Benchmark for TbNi2P2 (I4/mmm)

### Lattice constant c
| source | value | notes |
|---|---|---|
| DFT (PBEsol) | 9.389 Å | calculated |
| lab | 9.361 Å | diffraction |

### Volume
| source | value | notes |
|---|---|---|
| DFT (PBEsol) | 13.58 Å³/atom | calculated |
| SevenNet-0 (machine-learned potential) | 14.15 Å³/atom | calculated |
| DFT (r2SCAN) | 13.95 Å³/atom | calculated |
| lab | 14.01 Å³/atom | diffraction |

### Lattice constant a
| source | value | notes |
|---|---|---|
| DFT (PBEsol) | 3.804 Å | calculated |
| lab | 3.869 Å | diffraction |